* NaTlO2 (R-3m, #166): r2SCAN+rVV10 formation enthalpy -1.26 eV/atom
* BiTeCl (P6_3mc, #186): r2SCAN+D4 calculated density 6.15 g/cm^3, ΔE vs. competing phases -32 meV atom⁻¹
* half-Heusler VNiSb: r2SCAN calculated density 7.61 g/cm^3, ΔE vs. competing phases 36 meV atom⁻¹, E_coh per atom 4.18 eV/atom, DOS at the Fermi level 0.59 per eV per atom
* TaFeGe (Ima2, #46), without spin polarization: r2SCAN calculated density 12.35 g/cm^3, E_coh per atom 5.62 eV/atom, DOS at the Fermi level 0.63 per eV per atom
* La4C2IBr4 (Immm, #71): r2SCAN+rVV10 formation enthalpy -1.63 eV/atom
* NiCo2O4 (P2_1/m, #11): r2SCAN+U calculated density 5.55 g/cm^3, ΔE vs. competing phases 105 meV atom⁻¹ [lab value: NiCo2O4 (spinel, Fd-3m): density 5.99 g/cm³ (powder, theoretical (X-ray) density)]
* Cs4MnS4 (P-1, #2), compare: mixture: PBE against the same mixture E(compound) − E(competing-phase mixture) in DFT-PBE 67 meV atom⁻¹
* NbBr4F (I-4, #82): vdW-DF-cx net magnetic moment μ 0.00 μ_B/atom
* Gd2O2Te (I4/mmm, #139): r2SCAN calculated density 7.95 g/cm^3, E_coh per atom 6.39 eV/atom
* LaGa2Al2 (I4/mmm): r2SCAN volume 20.3 Å³ per atom
* Rb2Sc2SnSe5 (P2_1/m, #11): HSE06 calculated band gap Eg 1.95 eV
* KSc(SO4)2 (R3, #146): PBE0 calculated band gap Eg 7.48 eV
* huntite-type YGa3(BO3)4: r2SCAN calculated density 4.62 g/cm^3, ΔE vs. competing phases 5 meV atom⁻¹, E_coh per atom 6.17 eV/atom
* SrHgF4 (I4_1/amd, #141): r2SCAN calculated minimum direct energy gap 3.03 eV
* 4H-SrMnO3 (P63/mmc), double counting: following, kelvin: 600: PBEsol+DMFT at 600 K, paramagnetic PM-phase electronic gap within DMFT 2.2 eV, largest long-lived local moment along one axis in paramagnetic DMFT 2.9 μ_B, highest DMFT-calculated instantaneous local moment along the quantization axis 3.12 μ_B [lab value: SrMnO3 (4H hexagonal perovskite, P63/mmc): band gap 2.5 eV (film, UV-Vis transmission)]
* Na2TiN2 (I-42d): HSE06 calculated minimum direct energy gap 3.16 eV, calculated density 2.93 g/cm^3
* La2SnTe3 (P42/nmc): HSE06 calculated minimum direct energy gap 0.59 eV
* LuScAl2O6 (Pmc2_1, #26): PBE net magnetic moment μ 0.00 μ_B/atom
* Cs2FeCl4 (Imma, #74): r2SCAN+U+rVV10 formation enthalpy -1.82 eV/atom
* ScMn6Si6 (P6/mmm): r2SCAN calculated density 5.35 g/cm^3, ΔE vs. competing phases 2 meV atom⁻¹, E_coh per atom 4.38 eV/atom, DOS at the Fermi level 0.21 per eV per atom
* K3Mn2P2F (R-3m): r2SCAN highest magnetic moment on any atom 3.99 μ_B, net magnetization 0.00 T, lowest energy among non-FM spin configurations, referenced to FM -120 meV per magnetic atom
* YNbO4 (I4_1/amd, #141): a learned potential, Reuss's bound at 300 K, on a structure that the potential relaxed and DFT didn't bulk modulus in the Reuss approximation at 300 K computed with a machine-learned force field 136.6 GPa
* Lu6VSb2 (P-62m): PBE formation enthalpy -0.44 eV/atom
* NiSbO4 (Cmmm, #65): r2SCAN calculated density 6.48 g/cm^3, ΔE vs. competing phases 82 meV atom⁻¹, E_coh per atom 4.38 eV/atom, DOS at the Fermi level 0.23 per eV per atom